First-principles data

ScAgF4 (P21/c, No. 14)
functional: HSE
calculated band gap: 4.30 eV

La2Rh4AlGe3 (P-4m2, No. 115), neutral Al_i defect, 30-atom host supercell, chemical potentials taken from the elemental phases
functional: PET-OMAD-S (machine-learned potential)
formation energy: 1.46 eV

Zr4NbN4 (100) surface (I4/m, No. 87), 7.1 Å thick film
functional: r2SCAN+D3(BJ)+SOC
work function: 2.42 eV

ZrRhAs (F-43m)
functional: GGA-PBEsol
elastic constant C44: 73.87 GPa
Poisson's ratio (Hill average): 0.331
longitudinal speed of sound in a polycrystal: 5.509 km/s
transverse speed of sound in a polycrystal: 2.772 km/s
elastic Debye temperature: 350.9 K

Ti4SiN2 (Cmcm, No. 63)
functional: vdW-DF3-opt2
calculated band gap: 0.00 eV

Zr5Ge4 (P63/mcm, No. 193), Hf_Zr defect (7-fold site), 1/20 substitution
functional: r²SCAN
lattice constant a: 8.323 Å
lattice constant c: 5.713 Å
mean distance from the doped site to its 7 nearest neighbours: 2.844 Å
change in volume per atom: -0.204 %

Sc3Rh2In4 (P-6), Al substituting for In (12-fold site), 1 in 12
functional: r²SCAN
lattice constant a: 7.730 Å
lattice constant c: 3.436 Å
mean distance from the doped site to its 12 nearest neighbours: 3.022 Å
change in volume per atom: -1.046 %

La2Pd4AgSi3 (P-4m2, No. 115), Li_Pd defect (site 2 of 3), 1/16 substitution
functional: GGA-PBEsol
substitution energy: 1.17 eV

ZnVO3 (Pnma), (001) surface, 5.0 Å film
functional: r²SCAN
largest spin moment on one atom: 0.781 μB

La2Pd2Au3 (C2/m, No. 12), neutral B_i defect, 28-atom host supercell, chemical potentials taken from the elemental phases
functional: PET-MAD-S 1.6 (machine-learned potential)
formation energy: 1.14 eV

MgMn2Cl6 (C2/m, No. 12)
functional: r²SCAN
remark: not the ground state; doubtful: it includes the strain energy of another functional's geometry
formation energy: -1.81 eV/atom

InGa2P3 (100) surface (C2/m, No. 12), 6.0 Å thick film
functional: DFT-LDA
ionization potential: 4.87 eV

24R-silicon carbide, Ga_Si defect (site 3 of 8), Ga doping level: 12.5%
functional: r²SCAN
remark: doubtful
net spin moment of the cell: 0.292 μB
largest spin moment on one atom: 0.177 μB

Rb3OI (P63/mmc), (11-20) surface, 11.6 Å film
functional: HSE
surface energy: 0.11 J/m2

SrGeOSe2 (P212121, No. 19)
functional: HSE
calculated widest gap near the Fermi level: 3.499 eV
calculated gap between filled and empty levels: 3.499 eV
experimental value: band gap = 3.16 eV (UV-vis diffuse reflectance)

Mg2AuGaSe4 (100) surface (I-42m, No. 121), 8.9 Å thick film
functional: HSE
mean distance to the nearest neighbour: 2.415 Å
distance between the film's outermost nuclei: 9.257 Å
shortest distance between two atoms: 2.325 Å